Simulation summary

Within PBE, Hf3ZrN4 in Pm-3m is found to have a bulk modulus K of 265 GPa.
Within MACE-MPA-0 (machine-learned potential), Ba₃ZrTi₂O₉ in Pmm2, orthorhombic is found to have a cell volume per atom of 14.2 Å3/atom.
Within PBEsol, GeSi₄C in Imm2, orthorhombic is found to have a formation energy from the elements of 0.25 eV/atom.
Within GFN1-xTB (tight binding), Sn₃Ge₇ in R3m, rhombohedral (ε_biax = +0.75% in the (0001) plane) is found to have a strain energy of 0.953 meV atom⁻¹ and a mean in-plane stress σ_∥ (positive = tensile) of 0.718 GPa.
BiAlO3 in R-3 was studied in SevenNet-0+D3(BJ) (machine-learned potential) (remark: doubtful: it relaxed to a cell whose proportions differ from the given one's by over 8%), where its formation energy from the elements equals -2.15 eV/atom.
strontium titanium oxide (SrTiO₃) in R3m, rhombohedral was studied in MACE-MPA-0 (machine-learned potential), where its cell volume per atom equals 12.4 Å3/atom. When SrTiO3 (Pm-3m) is measured, the volume is 11.85 Å³/atom (diffraction).
Within PBEsol, Y2SeTe2 in P-6m2 (on the lattice of Y2STe2) is found to have a calculated band gap of 0.51 eV.
Within PBEsol, Fe₂GaO₄ in Imma, orthorhombic (ε_biax = +0.5% in the (100) plane) is found to have a cell volume per atom of 10.3 Å3/atom.